With r2SCAN+D3, we obtain for LuCuTe₂ in P3m1 a volume per atom of 26.8 Å³/atom.
With r2SCAN+rVV10, we obtain for Hf8B3Te6 in R-3m a volume per atom of 21.1 Å³/atom.
With r2SCAN+rVV10, we obtain for IrTeCl in P63mc a volume per atom of 23.8 Å³/atom.
Calculations on BiInTe₃ in R3m with r2SCAN+rVV10 yield a volume per atom of 36.1 Å³/atom.
With r²SCAN, we obtain for LiCuFe₄O₈ in C2/m a volume per atom of 10.0 Å³/atom.
Calculations on FeCr₂O₇ in C2 with r2SCAN+U yield a volume per atom of 13.7 Å³/atom.
Calculations on KPtAs in P63/mcm with r²SCAN yield a volume per atom of 25.5 Å³/atom.
Calculations on Pt₂ZrIn in Fm-3m with GGA-PBE yield a volume per atom of 18.4 Å³/atom.
Calculations on TbSF in Pnma with GGA-PBE yield a volume per atom of 17.2 Å³/atom. Experimentally, TbSF (P4/nmm) has a volume of 16.55 Å³/atom (diffraction).
With rev-vdW-DF2, we obtain for PdTeI in P4₂/mmc a volume per atom of 29.5 Å³/atom.
Calculations on Cs2LiBr3 in Pmmm with r2SCAN+rVV10 yield a volume per atom of 36.1 Å³/atom.
Calculations on LiAlVO₃ in C2/m with r²SCAN yield a volume per atom of 8.9 Å³/atom.
Calculations on Cs₂CuB₂O₅ in Cc with r²SCAN yield a volume per atom of 15.8 Å³/atom.
Calculations on BaAg₂Sb₄ in Fddd with r²SCAN yield a volume per atom of 32.1 Å³/atom.
With r2SCAN+rVV10, we obtain for cubic cesium europium chloride a volume per atom of 34.8 Å³/atom.
With r²SCAN, we obtain for CoNi₂Pt in I4/mmm a volume per atom of 11.9 Å³/atom.